Computed values

orthorhombic FeMn₅Sn₂ [Amm2], +2.4% isotropic strain within the (010) plane; PBE; unit cell dimension a: 4.404 Å; cell length b: 5.367 Å; c-axis lattice parameter: 9.642 Å; ρ: 8.276 g/cc; average nearest-neighbor distance: 2.513 Å; shortest center-to-vertex distance in the Fe coordination polyhedron: 2.440 Å
orthorhombic CrN₄Nb₃ [Imm2], -0.5% isotropic strain within the (010) plane; PBEsol; unit cell dimension a: 2.875 Å; cell length b: 11.18 Å; c-axis lattice parameter: 4.950 Å; ρ: 8.078 g/cc; average nearest-neighbor distance: 2.133 Å; shortest center-to-vertex distance in the Nb coordination polyhedron: 2.136 Å
orthorhombic Si₂TiZr [Pmn2₁]; PBE; unit cell dimension a: 3.729 Å; cell length b: 6.768 Å; c-axis lattice parameter: 5.184 Å; ρ: 4.957 g/cc; average nearest-neighbor distance: 2.545 Å; shortest center-to-vertex distance in the Si coordination polyhedron: 2.442 Å
orthorhombic Ba₃O₉Ti₂Zr [Amm2]; PBE; unit cell dimension a: 4.101 Å; cell length b: 17.49 Å; c-axis lattice parameter: 5.853 Å; ρ: 5.878 g/cc; average nearest-neighbor distance: 2.135 Å; shortest center-to-vertex distance in the Zr coordination polyhedron: 2.049 Å
cubic Laves phase Rh₂Sr; PBEsol; unit cell dimension a: 7.627 Å; ρ: 8.785 g/cc; average nearest-neighbor distance: 2.852 Å [expt.: a = 7.721 Å (powder), density = 8.605 g/cm³ (Cu2Mg type (C15))]
orthorhombic MgCo₂O₄ (magnesium cobaltite) [Pmmn], -1.2% isotropic strain within the (100) plane; r2SCAN; unit cell dimension a: 5.584 Å; cell length b: 9.811 Å; c-axis lattice parameter: 4.755 Å; ρ: 5.257 g/cc; average nearest-neighbor distance: 1.903 Å; shortest center-to-vertex distance in the Mg coordination polyhedron: 2.015 Å
H4MgCdO4, sheet; r2SCAN; unit cell dimension a: 3.283 Å; cell length b: 5.835 Å; distance between the outermost atomic planes: 4.123 Å; shortest center-to-vertex distance in the O coordination polyhedron: 0.961 Å; longest O–neighbour distance in the first coordination sphere: 0.961 Å
tetragonal AlAs₃Ga₂ [P4̄m2], +1.5% isotropic strain within the (110) plane; PBEsol; unit cell dimension a: 4.027 Å; c-axis lattice parameter: 17.29 Å; ρ: 4.635 g/cc; average nearest-neighbor distance: 2.474 Å; shortest center-to-vertex distance in the Al coordination polyhedron: 2.472 Å; longest Al–neighbour distance in the first coordination sphere: 2.472 Å
tetragonal AlFeLa₂O₆ [P4/mmm], pressurized to 10 GPa; PBE; unit cell dimension a: 3.760 Å; c-axis lattice parameter: 7.582 Å; ρ: 7.074 g/cc; average nearest-neighbor distance: 2.031 Å; shortest center-to-vertex distance in the Al coordination polyhedron: 1.864 Å; longest Al–neighbour distance in the first coordination sphere: 1.880 Å
PtNiSi2 [Pmc21], -1% biaxial strain in the (010) plane; LDA; unit cell dimension a: 3.390 Å; cell length b: 5.811 Å; c-axis lattice parameter: 5.286 Å; ρ: 9.884 g/cc; average nearest-neighbor distance: 2.301 Å; shortest center-to-vertex distance in the Si coordination polyhedron: 2.278 Å
trigonal Hg₂SSe [P3m1], +1.5% axial strain in the [0001] direction; PBE; unit cell dimension a: 4.315 Å; c-axis lattice parameter: 7.205 Å; ρ: 7.323 g/cc; average nearest-neighbor distance: 2.634 Å; shortest center-to-vertex distance in the Hg coordination polyhedron: 2.607 Å; longest Hg–neighbour distance in the first coordination sphere: 2.730 Å
orthorhombic Nb₂O₅ (niobium pentoxide) [Pbam], -0.75% isotropic strain within the (010) plane; PBE; unit cell dimension a: 5.683 Å; cell length b: 12.13 Å; c-axis lattice parameter: 3.558 Å; ρ: 3.601 g/cc; average nearest-neighbor distance: 1.855 Å; shortest center-to-vertex distance in the Nb coordination polyhedron: 1.801 Å [expt.: unstrained Nb2O5 (phase not stated): density = 4.55 g/cm³]
tetragonal Al₂InN₄Sc [I4̄]; PBEsol; unit cell dimension a: 4.685 Å; c-axis lattice parameter: 9.072 Å; ρ: 4.500 g/cc; average nearest-neighbor distance: 1.958 Å; shortest center-to-vertex distance in the N coordination polyhedron: 1.902 Å; longest N–neighbour distance in the first coordination sphere: 2.159 Å
cubic GaIrLi₂ [F4̄3m]; PBEsol; unit cell dimension a: 5.950 Å; ρ: 8.696 g/cc; average nearest-neighbor distance: 2.577 Å
tetragonal EuLaO₈P₂ [I4̄m2]; PBEsol; unit cell dimension a: 7.119 Å; c-axis lattice parameter: 6.215 Å; ρ: 5.070 g/cc; average nearest-neighbor distance: 1.695 Å; shortest center-to-vertex distance in the O coordination polyhedron: 1.549 Å; longest O–neighbour distance in the first coordination sphere: 1.553 Å
trigonal AsB₃Ga₃N₅ [P3m1], pressurized to 0.5 GPa; r²SCAN+rVV10; unit cell dimension a: 2.804 Å; c-axis lattice parameter: 17.64 Å; ρ: 5.344 g/cc; average nearest-neighbor distance: 1.718 Å; shortest center-to-vertex distance in the As coordination polyhedron: 2.440 Å; longest As–neighbour distance in the first coordination sphere: 2.440 Å
Ti2SiGe [Pmmm], -2% uniaxial strain along [001]; PBEsol; unit cell dimension a: 3.652 Å; cell length b: 3.782 Å; c-axis lattice parameter: 4.275 Å; ρ: 5.526 g/cc; average nearest-neighbor distance: 2.628 Å; shortest center-to-vertex distance in the Ge coordination polyhedron: 2.628 Å
orthorhombic BaNiSn₄ [Pnma]; PBE; unit cell dimension a: 8.416 Å; cell length b: 4.381 Å; c-axis lattice parameter: 18.58 Å
HfTaO4 [R-3m], -0.5% uniaxial strain along [0001]; PBE; unit cell dimension a: 3.555 Å; c-axis lattice parameter: 17.56 Å; ρ: 10.98 g/cc; average nearest-neighbor distance: 2.176 Å; shortest center-to-vertex distance in the Ta coordination polyhedron: 2.173 Å; longest Ta–neighbour distance in the first coordination sphere: 2.175 Å
monoclinic C₆Mo₃Ta₂Zr [P2/m], +0.8% isotropic strain within the (001) plane; PBEsol; unit cell dimension a: 5.466 Å; cell length b: 3.146 Å; c-axis lattice parameter: 7.630 Å; ρ: 10.29 g/cc; average nearest-neighbor distance: 2.182 Å; shortest center-to-vertex distance in the C coordination polyhedron: 2.163 Å
rhombohedral MgO₃Pb [R3c], pressurized to 5 GPa; r2SCAN; unit cell dimension a: 5.346 Å; c-axis lattice parameter: 14.11 Å; ρ: 7.973 g/cc; average nearest-neighbor distance: 2.045 Å; mean distance between the lead site and the 6 closest atoms: 2.187 Å
trigonal TiO₂ (titanium dioxide) [P3₂21], -0.8% isotropic strain within the (0001) plane; PBEsol; unit cell dimension a: 5.667 Å; c-axis lattice parameter: 6.340 Å; ρ: 2.257 g/cc; average nearest-neighbor distance: 1.807 Å; shortest center-to-vertex distance in the Ti coordination polyhedron: 1.807 Å; longest Ti–neighbour distance in the first coordination sphere: 1.807 Å [expt.: unstrained TiO2 (rutile, P42/mnm): density = 4.23 g/cm³ (from specific gravity)]
hexagonal GePbRh₆ [P6̄m2]; PBE; unit cell dimension a: 5.628 Å; c-axis lattice parameter: 4.454 Å; ρ: 12.19 g/cc; average nearest-neighbor distance: 2.732 Å; shortest center-to-vertex distance in the Rh coordination polyhedron: 2.695 Å; longest Rh–neighbour distance in the first coordination sphere: 2.933 Å
CuSn4 [Ccce]; PBEsol; unit cell dimension a: 6.287 Å; cell length b: 11.83 Å; c-axis lattice parameter: 6.277 Å; ρ: 7.660 g/cc; average nearest-neighbor distance: 2.754 Å; shortest center-to-vertex distance in the Sn coordination polyhedron: 2.754 Å
Pb2Sn8Se5Te5 [Cm], -2.4% biaxial strain in the (001) plane; r2SCAN; unit cell dimension a: 31.23 Å; cell length b: 4.287 Å; c-axis lattice parameter: 9.147 Å; ρ: 6.570 g/cc; average nearest-neighbor distance: 2.938 Å; shortest center-to-vertex distance in the Se coordination polyhedron: 2.824 Å
monoclinic AsNb₂P [Pc], +1.5% isotropic strain within the (001) plane; PBEsol; unit cell dimension a: 4.855 Å; cell length b: 9.698 Å; c-axis lattice parameter: 6.135 Å; ρ: 7.308 g/cc; average nearest-neighbor distance: 2.542 Å; shortest center-to-vertex distance in the As coordination polyhedron: 2.572 Å
TiNbN2 [P4/mmm], +1.6% uniaxial strain along [001]; PBEsol; unit cell dimension a: 3.037 Å; c-axis lattice parameter: 4.359 Å; ρ: 6.971 g/cc; average nearest-neighbor distance: 2.147 Å; shortest center-to-vertex distance in the Ti coordination polyhedron: 2.147 Å; longest Ti–neighbour distance in the first coordination sphere: 2.180 Å
trigonal S₉SeSn₄V [P3m1], +1.2% isotropic strain within the (0001) plane; PBE+D3(BJ); unit cell dimension a: 3.652 Å; c-axis lattice parameter: 28.47 Å; ρ: 4.511 g/cc; average nearest-neighbor distance: 2.556 Å; shortest center-to-vertex distance in the V coordination polyhedron: 2.409 Å; longest V–neighbour distance in the first coordination sphere: 2.584 Å
monoclinic PtSi₄Ti₂V [Pm], pressurized to 4 GPa; PBEsol; unit cell dimension a: 4.662 Å; cell length b: 3.623 Å; c-axis lattice parameter: 6.681 Å; ρ: 6.762 g/cc; average nearest-neighbor distance: 2.438 Å; mean distance between the vanadium site and the 11 closest atoms: 2.682 Å
1T-tin diselenide; PBE+D3(BJ); unit cell dimension a: 3.841 Å; c-axis lattice parameter: 6.008 Å; ρ: 5.984 g/cc; average nearest-neighbor distance: 2.731 Å; shortest Sn–X distance (X any atom): 2.731 Å [expt.: a = 3.81, c = 6.133 Å (hexagonal layered, powder X-ray diffraction), density = 6.01 g/cm³ (trigonal)]
orthorhombic O₁₀RuV₂W [Pmn2₁], +3% isotropic strain within the (001) plane; r2SCAN; unit cell dimension a: 5.632 Å; cell length b: 12.00 Å; c-axis lattice parameter: 6.526 Å; ρ: 4.118 g/cc; average nearest-neighbor distance: 1.760 Å; shortest center-to-vertex distance in the Ru coordination polyhedron: 1.763 Å
tetragonal O₆RuSr₂Zr [I4/m]; PBE; unit cell dimension a: 5.698 Å; c-axis lattice parameter: 8.167 Å; ρ: 5.805 g/cc; average nearest-neighbor distance: 2.137 Å; shortest center-to-vertex distance in the Zr coordination polyhedron: 2.082 Å; longest Zr–neighbour distance in the first coordination sphere: 2.086 Å